First-principles data

Formula, Space group, System, Theory, Remark, Calculated band gap E_g [eV], observed
monoclinic Ba3Ag2Sb4, C2/m, -, DFT-HSE06, -, 0.00, -
triclinic C9H6FNO3Te, P-1, -, HSE12s, -, 2.58, -
G-phase MnAl12, -, -, DFT-PBEsol, -, 0.00, -
K2NiF4-type Sr2HfO4, -, -, DFT-HSE06, -, 5.25, -
rhombohedral In4GaAs4P, R3m, -, DFT-r2SCAN, doubtful: the gap is so narrow that the bands may be crossed or inverted, 0.04, -
orthorhombic MgLaScO4, Aem2, -, MS2, -, 3.80, -
Ag4Al, R-3m, on the lattice of Ag4Sn, BEEF-vdW, -, 0.00, -
cubic LiBa2RuO6, Fm-3m, -, DFT-PBEsol, -, 0.00, -
tetragonal Fr2NiF5, P4/mmm, fixed Fr2PdF5 cell, OFR2, -, 0.58, -
monoclinic sulphur, C2/c, "+1.5% (100) biaxial strain, out-of-plane dimension fixed", rev-vdW-DF2, -, 1.80, unstrained S (Fddd): band gap 2.6 eV (300 K)
orthorhombic Al3N2As, Cmc21, (001)-plane biaxial strain: +2.25%, DFT-HSE06, -, 2.44, -
orthorhombic BaSrAl4S8, C222, "+2% (100) biaxial strain, out-of-plane dimension fixed", DFT-HSE06, -, 4.87, -
SrBa3Au4, P3m1, -, DFT-PBEsol, -, 0.00, -
rhombohedral Al6MoO12, R-3, -, DFT-HSE06, -, 3.72, -
Mg2LaSi2, P4/mmm, -, AM05, -, 0.00, -
Ca6W2N6O, R-3, at 3 GPa, DFT-HSE06, -, 2.06, -
PbCd4Se5, Imm2, -, DFT-r2SCAN, -, 1.57, -
orthorhombic MgZn3STe3, Amm2, uniaxial [100] strain of +1%, DFT-HSE06, -, 1.43, -
orthorhombic CdSr2PtO5, Immm, -, DFT-r2SCAN, doubtful: the gap is so narrow that the bands may be crossed or inverted, 0.12, -
Ba4Ir2AuZn, P-6m2, -, DFT-r2SCAN, -, 0.00, -
C54 RuAl2, -, (001)-plane biaxial strain: +1%, DFT-HSE06, -, 0.64, "unstrained RuAl2 (Fddd): band gap 0.3 eV (polycrystal, 95% dense, Arrhenius fit of resistivity above 500 K)"
Rb4PtAs2, R-3m, at 4.5 GPa, DFT (LDA), -, 0.00, -
trigonal zinc telluride, P-3m1, -, HSE06+D3(BJ), -, 1.77, ZnTe (F-43m): band gap 2.39 eV (2 K)
hexagonal RhCo6Pt, P-6m2, -, DFT-HSE06, -, 0.00, -